Calculated properties

compound  space group  method  result  lab value
fcc nickel  -  DFT (PBEsol)  elastic constant C12 183.8 GPa; elastic constant C44 147.3 GPa; largest spin moment on one atom 0.605 μB; Poisson's ratio (Hill average) 0.297; longitudinal speed of sound in a polycrystal 6.285 km/s; transverse speed of sound in a polycrystal 3.377 km/s  C12 150 GPa (10 MHz pulse-echo), C44 124.7 GPa (single crystal, 293 K, adiabatic), ordered moment 0.62 μB (for Ni, neutron scattering), Poisson's ratio 0.31 (polycrystal, 295 K), longitudinal speed of sound 6.04 km/s (polycrystal, 295 K), transverse speed of sound 3.13 km/s
NbAg  No. 51  DFT (PBE)  density of states within about 0.2 eV of the Fermi level 0.633 states/eV per atom; mean Fermi velocity 4.936 10⁵ m/s  -